[PBEsol, of the electrons alone, at long wavelengths] orthorhombic Rb2Na3C2N7 in Fmmm, no. 69: refractive index = 1.699, birefringence = 0.092
[DFT-r2SCAN] tetragonal PdLi3H3 in P4/nmm, no. 129: density = 3.29 g/cm³, energy above competing phases = 7 meV/atom, cohesive energy = 2.72 eV/atom, states at Fermi level = 0.05 per eV per atom
[DFT-r2SCAN] Li2ThMoN4 in I-42m: density = 6.82 g/cm³, cohesive energy = 5.33 eV/atom
[r²SCAN+rVV10] orthorhombic AlTeBr in Pca21, no. 29: volume = 33 Å³/atom
[PBEsol with the coupling to phonons] Sc2Rh6C in Fm-3m: Sommerfeld coefficient γ = 14.47 mJ/(mol K²)
[DFT-HSE06] rhombohedral InLiO2 in R-3m, no. 166: formation energy = -1.7 eV/atom
[a learned potential, on a structure that the potential relaxed and DFT didn't] YRuH3 in Pm-3m: volume by a learned potential, on a structure that it relaxed and DFT didn't = 9.45 Å³ per atom, formation energy by a learned potential, on a structure that it relaxed and DFT didn't = -0.453 eV per atom, energy above rivals by a learned potential, on a structure that it relaxed and DFT didn't = 94 meV per atom
[DFT-r2SCAN] tetragonal Ga3PtLa in I4mm, no. 107: density = 9.00 g/cm³, energy above competing phases = 8 meV/atom, cohesive energy = 4.54 eV/atom, states at Fermi level = 0.43 per eV per atom
[DFT-PBEsol] tetragonal ThYP2 in P4/mmm, no. 123: resistivity at 300 K of a square wire 8 nm wide, with spin-orbit coupling = 26.9 μΩ cm
[r²SCAN, from the Fermi surface] TiIrSi in Pnma: mean plasma frequency = 2.47 eV
[DFT-r2SCAN] TiRh in Cmcm, wavelength: 633, thickness: 10: chroma C* = 5, share of sunlight that a flat surface absorbs = 43 %, transmittance of daylight through a film 10 nm thick = 21 %, width of the hyperbolic range of photon energy = 0.00 eV, contrast of the reflectance between polarisations at 633 nm = 3 points
[DFT-PBE] cubic Cu4PdNb in F-43m, no. 216: volume = 13 Å³/atom
[HSE06+D3] trigonal K2GeF6 in P-3m1, no. 164: volume = 14 Å³/atom; vs measured: volume = 14.13 Å³/atom (diffraction)
[G0W0 from r²SCAN (with r²SCAN's spin-orbit coupling added)] Na2PtO2 in Immm: calculated least direct gap by G0W0 with spin-orbit coupling = 3.73 eV, calculated excess of the least direct gap over the band gap by G0W0 with spin-orbit coupling = 0.17 eV
[r²SCAN+rVV10] monoclinic BeBF5 in P21, no. 4: static dielectric constant = 4
[r²SCAN's bands with HSE06's correction to the gap (with spin-orbit coupling)] tetragonal SnHgLi2Te4 in I-42m, no. 121: calculated band gap with spin-orbit coupling = 1.02 eV
[DFT-r2SCAN] tetragonal Ag4Ca4Li4K7 in I4/mmm, no. 139: density = 1.90 g/cm³, energy above competing phases = 32 meV/atom, cohesive energy = 1.79 eV/atom, states at Fermi level = 0.60 per eV per atom
[r²SCAN, for one domain at 0 K] Sr3CdZn5O9 in Cc: size of the longitudinal piezoelectric coefficient d along c = 23.5 pC/N
[DFT-HSE06] monoclinic CaBr2O4 in C2/m, no. 12: calculated band gap = 2.8 eV
[r²SCAN, from the optical spectrum] Li2MgBi in Fm-3m: plasma energy of the free electrons = 5.97 eV
[DFT-r2SCAN] anatase-type ZrO2: hole mass in the heaviest direction = 2.21 mₑ, holes' distance to the next band at their edge = 0.00 eV, electrons' least distance to the next band, among the states near their edge = 0.85 eV, holes' least distance to the next band, among the states near their edge = 0.00 eV
[DFT-r2SCAN] hexagonal HfBaN2 in P63/mmc, no. 194: volume = 15 Å³/atom
[a calculation of effective masses (r²SCAN on HSE06's structure, without spin-orbit coupling)] rhombohedral TiZrPb2O6 in R3, no. 146: mean hole mass in r2SCAN = 0.79 mₑ, density-of-states mass of the electrons = 5.40 mₑ, electron mass in the lightest direction = 1.24 mₑ, electron mass in the heaviest direction = 1.79 mₑ, electrons' distance to the next band at their edge = 0.40 eV, density-of-states mass of the holes = 0.76 mₑ
[DFT-r2SCAN] monoclinic SnBeF4 in P21, no. 4: density = 3.91 g/cm³, cohesive energy = 4.71 eV/atom
[r²SCAN+rVV10] orthorhombic CuLa2CsSe4 in Cmcm, no. 63: density = 5.48 g/cm³, energy above competing phases = -13 meV/atom, cohesive energy = 4.86 eV/atom
[DFT-PBEsol] tetragonal PdCoP in P4/nmm, no. 129: ratio of the highest to the lowest resistivity by direction = 1.19, phonon-limited resistivity at 300 K along the best direction = 21.43 μΩ cm, resistivity at 300 K of a square wire 8 nm wide = 57.9 μΩ cm, Drude lifetime of the electrons at 300 K = 32.8 fs, plasma energy in PBEsol = 2.50 eV, phonon-limited resistivity at 77 K by Ziman's formula = 3.71 μΩ cm
[r²SCAN, of the electrons alone, at long wavelengths] tetragonal LaOCl in P4/nmm, no. 129: refractive index = 2.010, birefringence = 0.059
[r²SCAN+rVV10] orthorhombic HfCuKSe3 in Cmcm, no. 63: calculated Kane energy of the transition across the least direct gap = 0.19 eV
[DFT-HSE06] NaBeAs in P63/mmc: electronic permittivity = 7.04, lowest optical vibration at Γ = 66 cm⁻¹, highest vibration at Γ, with the longitudinal shift = 630 cm⁻¹
[DFT-r2SCAN] hexagonal GaCuBa in P-6m2, no. 187: net magnetic moment = 0.2 μB/atom
[HSE06 with spin-orbit coupling] trigonal La2GeBr2 in P-3m1, no. 164: inversion energy by HSE06 (negative if inverted) = 0.80 eV, band gap by HSE06 with spin-orbit coupling = 0.62 eV, topological band gap by HSE06 = 0.00 eV
[r²SCAN with spin-orbit coupling] monoclinic PdIBr in P21, no. 4: valley splitting of the valence edge in r2SCAN = 0.000 meV